Calculated properties

According to DFT-PBEsol, Ti2AuCuSi4 (space group P-4m2) has a density of states within about 0.4 eV of the Fermi level of 0.450 states/eV per atom. At the PET-OMAD-S+D3(BJ) (machine-learned potential) level, ordered Sc₀.₅In₀.₅N (space group P4/mmm, no. 123) shows an elastic constant C44 of 124.3 GPa, a Poisson's ratio (Hill average) of 0.237, a longitudinal speed of sound in a polycrystal of 7.420 km/s, a transverse speed of sound in a polycrystal of 4.356 km/s and an elastic Debye temperature of 634.5 K. According to DFT-PBE, the (101̄1) surface of Al2 Ca1 Ge2 (space group P3̄m1, no. 164) (t_film = 6.5 Å) (remark: doubtful: the gap is so narrow that the bands may be crossed or inverted) has a calculated smallest direct gap of 0.179 eV. At the DFT-PBE level, the (11-20) surface of ZrTaCN (space group P3m1) (6.3 Å film) shows a work function of 3.65 eV. At the DFT-PBE level, a slab cut parallel to the (010) plane of Ni1 Pd1 Si2 (thickness ≈ 11 Å, indices referred to the ordered cell, Sn substituted for the outermost Si) shows a work function of 4.39 eV. According to DFT-PBEsol, an In substitutional on Zn (In_Zn) in Ge1 Mg1 O6 Sn1 Zn1 (space group R3, no. 146) (substituted fraction x = 1/4) has a substitution energy of 1.19 eV. At the DFT-PBEsol level, Hg1 Sr1 (space group R3̄m, no. 166) shows a resistivity times mean free path, ρλ (along c) of 14.68 10⁻¹⁶ Ω m². According to r2SCAN+rVV10, a 2D slab of Pd1 S6 W1 Zr1 (space group Cm, no. 8) (number of layers: 2) (remark: doubtful) has a work function of 6.04 eV. According to DFT-PBE, a Hf substitutional on Si (Hf_Si) in B2 SiRu (substituted fraction x = 1/16) (remark: doubtful) has a substitution energy of -0.13 eV. At the vdW-DF-C09 level, Bi4 Ge1 Sn1 Te8 (space group C2/m, no. 12) (remark: doubtful: it includes the strain energy of another functional's geometry) shows an energy of formation of -0.23 eV per atom. According to DFT-PBE, Al2 As1 Ca1 In1 (space group P3m1, no. 156) has a density of states within about 0.4 eV of the Fermi level of 0.366 states/eV per atom. As measured, ZnIn2Se4 (I-42m) has a band gap of 1.82 eV (film, 293 K, optical absorption). According to HSE06@PBE, the (101) surface of defect stannite zinc indium selenide (space group I4̄2m, no. 121) (t_film = 15.3 Å) has a calculated smallest direct gap of 1.775 eV.